Computed values

We ran PET-OMat-S (machine-learned potential) on BaNi₃ (space group R3̄m) and found that its shear modulus (VRH average) is 28.75 GPa, its Hill Young's modulus EH is 75.53 GPa, its elastic constant C11 is 166.7 GPa, its elastic constant C12 is 55.80 GPa, its elastic constant C13 is 20.53 GPa and its elastic constant C33 is 106.1 GPa. When BaGeP (space group P6̄m2) is calculated with PET-MAD-S 1.6 (machine-learned potential), the shear modulus (VRH average) is 11.77 GPa, the Hill Young's modulus EH is 32.61 GPa, the elastic constant C11 is 62.22 GPa, the elastic constant C12 is 58.54 GPa, the elastic constant C13 is 25.75 GPa and the elastic constant C33 is 84.37 GPa. When AlB2PAs2 (space group Imm2) is calculated with PET-OMat-S (machine-learned potential), the shear modulus (VRH average) is 79.71 GPa, the Hill Young's modulus EH is 192.0 GPa, the νH is 0.204, the calculated Vickers hardness (empirical relation) is 12.04 GPa, the isotropic aggregate VP is 7.364 km/s and the shear sound speed (polycrystalline) is 4.490 km/s. When Sr₂Fe₃O₅ (space group Cmmm) is calculated with PET-OMat-S (machine-learned potential), the shear modulus (VRH average) is 41.48 GPa, the Hill Young's modulus EH is 107.7 GPa, the νH is 0.298, the isotropic aggregate VP is 5.449 km/s, the shear sound speed (polycrystalline) is 2.924 km/s and the Debye temperature derived from elastic moduli is 398.9 K. When Mg₆Bi₂N (space group Fm3̄m) is calculated with PET-OMAD-S (machine-learned potential), the shear modulus (VRH average) is 14.89 GPa, the Hill Young's modulus EH is 40.66 GPa, the elastic constant C11 is 64.81 GPa, the elastic constant C12 is 43.39 GPa, the elastic constant C44 is 18.56 GPa and the νH is 0.366. We ran PET-OMat-S (machine-learned potential) on HfRhBi (space group F-43m) and found that its shear modulus (VRH average) is 52.23 GPa, its Hill Young's modulus EH is 137.8 GPa, its elastic constant C11 is 199.0 GPa, its elastic constant C12 is 91.21 GPa, its elastic constant C44 is 51.15 GPa and its νH is 0.319. We ran GGA-PBEsol on NaSrSb (space group F4̄3m) and found that its shear modulus (VRH average) is 13.82 GPa, its Hill Young's modulus EH is 35.23 GPa, its elastic constant C11 is 46.92 GPa, its elastic constant C12 is 15.71 GPa and its elastic constant C44 is 12.74 GPa. We ran SevenNet-l3i5 (machine-learned potential) on Ba₂MgCaSe₄ (space group P2/m) and found that its shear modulus (VRH average) is 18.39 GPa, its Hill Young's modulus EH is 48.10 GPa, its νH is 0.308, its isotropic aggregate VP is 3.818 km/s, its shear sound speed (polycrystalline) is 2.012 km/s and its Debye temperature derived from elastic moduli is 215.7 K. We ran GGA-PBEsol on ZrAuIn (space group P6̄m2) and found that its shear modulus (VRH average) is 58.23 GPa, its Hill Young's modulus EH is 151.5 GPa, its elastic constant C11 is 235.4 GPa, its elastic constant C12 is 115.2 GPa, its elastic constant C13 is 70.72 GPa and its elastic constant C33 is 180.9 GPa. When Ga4P2AsSb (space group Pmm2) is calculated with GFN1-xTB (tight binding), the shear modulus (VRH average) is 31.67 GPa, the Hill Young's modulus EH is 81.31 GPa, the νH is 0.284, the calculated Vickers hardness (empirical relation) is 4.782 GPa, the isotropic aggregate VP is 4.778 km/s and the shear sound speed (polycrystalline) is 2.626 km/s. We ran PET-OMat-S (machine-learned potential) on LaHf₂Ni (space group P4/mmm) and found that its shear modulus (VRH average) is 31.46 GPa, its Hill Young's modulus EH is 82.74 GPa, its elastic constant C11 is 137.0 GPa, its elastic constant C12 is 45.57 GPa, its elastic constant C13 is 52.72 GPa and its elastic constant C33 is 99.90 GPa. When Sc₂NiIn (space group P4/mmm) is calculated with MACE-MPA-0 (machine-learned potential), the shear modulus (VRH average) is 39.78 GPa, the Hill Young's modulus EH is 102.3 GPa, the elastic constant C11 is 130.0 GPa, the elastic constant C12 is 44.15 GPa, the elastic constant C13 is 65.36 GPa and the elastic constant C33 is 108.5 GPa. We ran PET-MAD-S 1.6+D3(BJ) (machine-learned potential) on BaRa3F8 (space group Pm-3m) and found that its shear modulus (VRH average) is 22.99 GPa, its Hill Young's modulus EH is 60.28 GPa, its frequency of the highest optical mode at Γ in the computed cell is 270.3 cm^-1, its E_mix (ref. RaF₂ and BaF₂, both Fm3̄m) is -10.14 meV/atom, its νH is 0.311 and its isotropic aggregate VP is 3.678 km/s. We ran PET-MAD-S 1.6 (machine-learned potential) on Pb₄SeS₂Te (space group C2/m) and found that its shear modulus (VRH average) is 23.56 GPa, its Hill Young's modulus EH is 60.89 GPa, its frequency of the highest optical mode at Γ in the computed cell is 181.4 cm^-1, its E_mix (ref. Pb₄S₃Te and Pb₄Se₃Te, both C2/m) is -0.329 meV/atom, its νH is 0.292 and its isotropic aggregate VP is 3.216 km/s. When MgY₂B₆ (space group P6/mmm) is calculated with PET-MAD-S 1.6 (machine-learned potential), the shear modulus (VRH average) is 116.7 GPa, the Hill Young's modulus EH is 272.0 GPa, the elastic constant C11 is 335.8 GPa, the elastic constant C12 is 76.66 GPa, the elastic constant C13 is 40.90 GPa and the elastic constant C33 is 251.4 GPa. We ran GGA-PBEsol on Cu₂SiSeTe₂ (space group Cmc2₁) and found that its shear modulus (VRH average) is 27.31 GPa, its Hill Young's modulus EH is 71.86 GPa, its νH is 0.316, its isotropic aggregate VP is 4.201 km/s and its shear sound speed (polycrystalline) is 2.180 km/s. We ran PET-MAD-S 1.6 (machine-learned potential) on Ir₇Zn (space group Fm3̄m) and found that its shear modulus (VRH average) is 154.8 GPa, its Hill Young's modulus EH is 390.1 GPa, its elastic constant C11 is 422.1 GPa, its elastic constant C12 is 196.0 GPa, its elastic constant C44 is 191.0 GPa and its νH is 0.260. When Al₃PAs₂ (space group P6₃mc) is calculated with GFN1-xTB (tight binding), the shear modulus (VRH average) is 31.04 GPa, the Hill Young's modulus EH is 80.88 GPa, the elastic constant C11 is 113.9 GPa, the elastic constant C12 is 52.96 GPa, the elastic constant C13 is 36.18 GPa and the elastic constant C33 is 137.0 GPa. Experimentally, Cu2MnGeS4 (Pmn21) has an ordered moment of 4.3 μB (for Mn, neutron diffraction). We ran GGA-PBEsol on kesterite Cu₂MnGeS₄ and found that its shear modulus (VRH average) is 28.81 GPa, its Hill Young's modulus EH is 77.34 GPa, its frequency of the highest optical mode at Γ in the computed cell is 371.4 cm^-1, its maximum atom-resolved spin moment is 3.929 μ_B, its νH is 0.342 and its isotropic aggregate VP is 5.267 km/s. We ran GGA-PBEsol on Zn₂InGa₃O₈ (space group R3̄m) and found that its shear modulus (VRH average) is 75.15 GPa, its Hill Young's modulus EH is 196.9 GPa, its elastic constant C11 is 281.7 GPa, its elastic constant C12 is 120.2 GPa and its elastic constant C13 is 108.7 GPa. When KGaSnSeS₃ (space group P1) is calculated with SevenNet-l3i5 (machine-learned potential), the shear modulus (VRH average) is 6.96 GPa, the Hill Young's modulus EH is 18.07 GPa, the νH is 0.299, the isotropic aggregate VP is 2.781 km/s, the shear sound speed (polycrystalline) is 1.489 km/s and the Debye temperature derived from elastic moduli is 158.6 K. When V2Al3 (space group C2/m) is calculated with SevenNet-l3i5 (machine-learned potential) (remark: doubtful: it relaxed to a cell whose proportions differ from the given one's by over 8%), the shear modulus (VRH average) is 46.05 GPa, the Hill Young's modulus EH is 122.8 GPa, the νH is 0.333, the isotropic aggregate VP is 6.584 km/s, the shear sound speed (polycrystalline) is 3.292 km/s and the Debye temperature derived from elastic moduli is 453.1 K. When Ti₂WRh (space group P4/mmm) is calculated with PET-OMat-S (machine-learned potential), the shear modulus (VRH average) is 71.90 GPa, the Hill Young's modulus EH is 191.6 GPa, the elastic constant C11 is 270.9 GPa, the elastic constant C12 is 169.6 GPa, the elastic constant C13 is 130.8 GPa and the elastic constant C33 is 309.0 GPa. We ran PET-OMat-S (machine-learned potential) on SrPtCuZn (space group R3m) and found that its shear modulus (VRH average) is 23.03 GPa, its Hill Young's modulus EH is 60.19 GPa, its elastic constant C11 is 123.0 GPa, its elastic constant C12 is 60.72 GPa, its elastic constant C13 is 15.23 GPa and its elastic constant C33 is 72.60 GPa.